DFT results

O4TiV2 (space group Fd-3m, cubic) was studied in G0W0@HSE06, where its minimum spin-conserving direct band gap (HSE06+G0W0) equals 2.20 eV, its CBM spin splitting ΔE_CBM (G₀W₀/HSE06) equals 0.00 eV, its QP energy gap Eg from HSE06-based G0W0 equals 2.12 eV and its exchange splitting of the valence band maximum from G0W0 on top of HSE06 equals 0.00 eV.

Within G0W0@HSE06, beta-Mn2V2O7 (space group C2/m) is found to have a minimum spin-conserving direct band gap (HSE06+G0W0) of 2.66 eV, a CBM spin splitting ΔE_CBM (G₀W₀/HSE06) of 0.24 eV, a QP energy gap Eg from HSE06-based G0W0 of 2.64 eV and an exchange splitting of the valence band maximum from G0W0 on top of HSE06 of 2.00 eV. As measured, Mn2V2O7 (C2/m) has a band gap of 1.75 eV (beta, monoclinic thortveitite-like, powder, UV-vis diffuse reflectance).

LiMnVO4 (space group Cmcm) was studied in G0W0@HSE06, where its minimum spin-conserving direct band gap (HSE06+G0W0) equals 4.22 eV, its CBM spin splitting ΔE_CBM (G₀W₀/HSE06) equals 0.00 eV, its QP energy gap Eg from HSE06-based G0W0 equals 4.13 eV and its exchange splitting of the valence band maximum from G0W0 on top of HSE06 equals 0.00 eV.

P2S6VZn (space group C2, monoclinic) was studied in G0W0@HSE06, where its minimum spin-conserving direct band gap (HSE06+G0W0) equals 3.03 eV, its CBM spin splitting ΔE_CBM (G₀W₀/HSE06) equals 0.00 eV, its QP energy gap Eg from HSE06-based G0W0 equals 2.97 eV and its exchange splitting of the valence band maximum from G0W0 on top of HSE06 equals 0.00 eV.

Within G0W0@HSE06, CuMnO4V (space group Cmcm, orthorhombic) is found to have a minimum spin-conserving direct band gap (HSE06+G0W0) of 2.58 eV, a CBM spin splitting ΔE_CBM (G₀W₀/HSE06) of 0.00 eV, a QP energy gap Eg from HSE06-based G0W0 of 2.45 eV and an exchange splitting of the valence band maximum from G0W0 on top of HSE06 of 0.00 eV.

Within G0W0@HSE06, CuO5Ti2 (space group C2/c, monoclinic) is found to have a minimum spin-conserving direct band gap (HSE06+G0W0) of 3.98 eV, a CBM spin splitting ΔE_CBM (G₀W₀/HSE06) of 0.00 eV, a QP energy gap Eg from HSE06-based G0W0 of 3.93 eV and an exchange splitting of the valence band maximum from G0W0 on top of HSE06 of 0.00 eV.

CuFeO3 (space group R-3, rhombohedral) was studied in G0W0@HSE06, where its minimum spin-conserving direct band gap (HSE06+G0W0) equals 1.96 eV, its CBM spin splitting ΔE_CBM (G₀W₀/HSE06) equals 1.35 eV, its QP energy gap Eg from HSE06-based G0W0 equals 1.92 eV and its exchange splitting of the valence band maximum from G0W0 on top of HSE06 equals 0.59 eV.

Within G0W0@HSE06, CaO8V3 (space group C2/m, monoclinic) is found to have a minimum spin-conserving direct band gap (HSE06+G0W0) of 2.79 eV, a CBM spin splitting ΔE_CBM (G₀W₀/HSE06) of 0.41 eV, a QP energy gap Eg from HSE06-based G0W0 of 2.65 eV and an exchange splitting of the valence band maximum from G0W0 on top of HSE06 of 1.14 eV.